## Ba2IrO4 [I4/mmm], (100) surface, 10.0 Å film
PBEsol results
electron work function: 3.27 eV

## hafnium zinc silicide (Hf2ZnSi), (010) film, ~9 Å thick, indexed on the ordered crystal's axes
r²SCAN results
electron work function: 4.08 eV

## manganese zinc carbide (Mn3ZnC) [Pm-3m, No. 221]
BEEF-vdW results
DOS within ~0.4 eV of EF: 0.806 states/eV per atom
spin polarization near the Fermi level: -30.17 %
maximum spin magnetic moment on a single atom: 2.552 Bohr magnetons
experiment: ordered moment = 1.3 μB (powder, for Mn, 295 K, neutron diffraction)

## Sc5MnCu4 [P4/mmm], (110) surface, 6.7 Å film
HSE06 results
DOS within ~0.2 eV of EF: 0.638 states/eV per atom
maximum spin magnetic moment on a single atom: 4.129 Bohr magnetons

## Ca4BiTe2I [I4/mmm]
HSE06 results
calculated lowest direct bandgap: 1.743 eV

## Ag-In compound AgIn4 [I4/m, No. 87], (110) surface, 9.8 Å thin film
optB88-vdW results
remark: doubtful: the cells may differ in a second way, such as a distortion that only some of them made, so their differences needn't come from the stated change
electron work function: 4.05 eV

## Ba-Sr-Pd-Pb compound BaSrPd2Pb6 [Amm2, No. 38]
r²SCAN results
volume per atom: 29.7 Å³/atom

## calcium titanium oxide (Ca4Ti4O11) [Pm, No. 6], V(Ti)^0 (5-fold site), periodic cell with 38 atoms
SOGGA11 results
total spin moment ms of the cell: 0.000 Bohr magnetons
maximum spin magnetic moment on a single atom: 0.000 Bohr magnetons

## reidite (ZrSiO4) [I41/a], Cu substituting for Zr, 1 in 8
r2SCAN+rVV10 results
total spin moment ms of the cell: 3 Bohr magnetons
maximum spin magnetic moment on a single atom: 1.002 Bohr magnetons

## copper nickel selenide (CuNi5Se8) [F-43m, No. 216], Sn(Ni) (4-fold site), dopant: Sn, 20%
PBEsol+DMFT results
largest lasting magnetic moment of any d shell in the paramagnetic regime: 0.254 Bohr magnetons
largest instantaneous d-electron local moment: 1.114 Bohr magnetons

## Ga2BiSbS4 [P2/m]
LDA results
calculated band-gap energy: 0.00 eV

## BrIMg2Se [C2/m, No. 12]
PET-OMAD-S+D3(BJ) (machine-learned potential) results
Voigt–Reuss–Hill shear modulus: 17.76 GPa
polycrystalline Young's modulus (Hill): 44.78 GPa
highest zone-center phonon frequency of the computed cell: 321.8 cm⁻¹
E_mix (ref. Mg2SeI2 and Mg2SeBr2, both P-3m1): 0.350 meV per atom
Poisson's ratio (Voigt–Reuss–Hill average): 0.261

## nickel tin antimonide (Ni3Sn2Sb) [Cmcm, No. 63], (110) surface, 5.9 Å thin film
PBEsol results
DOS within ~0.2 eV of EF: 0.621 states/eV per atom

## yttrium scandium gallium nitride (Y2Sc3GaN6) [C2/m, No. 12], Zr(Sc) (site 1 of 2), dopant: Zr, 16.7%
PBEsol results
calculated HOMO-LUMO energy gap ΔEHL: 0.000 eV

## Ba4BrISe2 [P2/m, No. 10]
r²SCAN results
cell parameter a: 8.172 Å
lattice constant b: 4.710 Å
unit-cell parameter c: 8.345 Å

## Pb7Se2Te5 [P-1, No. 2]
r²SCAN results
cell parameter a: 4.546 Å
lattice constant b: 7.879 Å
unit-cell parameter c: 13.65 Å

## Cu3Si [Pmmn]
r²SCAN results
DOS within ~0.4 eV of EF: 0.254 states/eV per atom

## Hf2N [Pnnm]
PBEsol results
DOS within ~0.2 eV of EF: 0.430 states/eV per atom

## Y-Cu-Al compound Y3Cu2Al [P4/mmm, No. 123], V(Al)^0, 24-site supercell, all Δμ = 0 relative to the elemental phases
PBEsol results
E_form: 1.70 eV

## zirconium silicide (ZrSi2) [P2_1/m, No. 11]
HSE06 results
DOS within ~0.4 eV of EF: 0.234 states/eV per atom

## Hf-Ru-Rh compound Hf2RuRh [P4/mmm, No. 123], (110) surface, 4.5 Å thin film
vdW-DF3-opt2 results
electron work function: 4.29 eV

## potassium lithium thorium sulfide (K2Li2ThS4) [C2/m, No. 12]
r²SCAN results
calculated lowest direct bandgap: 3.050 eV

## Y-Pt-Bi compound Y2Pt2Bi [P4/mbm, No. 127], (100) surface, 3.9 Å thin film
r2SCAN+SOC results
remark: doubtful: it includes the strain energy of another functional's geometry
specific surface energy: 1.23 J/m2

## Ba4Pd3 [I-43d], Au substituting for Pd, 1 in 12
optPBE-vdW results
remark: doubtful: it includes the strain energy of another functional's geometry
substitution energy: -0.34 eV